Calculated properties

When orthorhombic RuP2 (space group Immm) is calculated with MACE-MPA-0 (machine-learned potential), the formation energy is -0.23 eV per atom.
When trigonal MgBeSe2 (space group P3m1) is calculated with PBEsol, the formation energy is -0.91 eV per atom.
We ran PBEsol on β1-NiZn (space group P4/mmm) and found that its density of states within about 0.2 eV of the Fermi level is 0.297 states/eV per atom, its mean Fermi velocity is 7.242 10⁵ m/s, its shear modulus (Hill average) is 71.15 GPa, its Young's modulus (Hill average) is 187.7 GPa, its elastic constant C11 is 260.6 GPa and its elastic constant C12 is 100.9 GPa.
We ran PBE on cubic SnPb3Se4 (space group Pm-3m) and found that its volume is 29.4 Å³ per atom.
We ran PBEsol on tetragonal SnS (space group P42/mmc) and found that its volume is 25.6 Å³ per atom. In the lab, SnS (Pnma) shows a volume of 24.54 Å³/atom (diffraction).
We ran LDA on GaAlN2 (space group P4/mmm) (-3% uniaxial strain along [001], other dimensions held) (remark: without LO-TO splitting) and found that its highest zone-center phonon frequency is 765 cm⁻¹.
When tetragonal TiTaNbC3 (space group I4mm) is calculated with RPBE, the density of states within about 0.2 eV of the Fermi level is 0.325 states/eV per atom.
When Ga3P2As (space group I-4m2) is calculated with PET-MAD-S 1.6 (machine-learned potential), the volume is 21.1 Å³ per atom.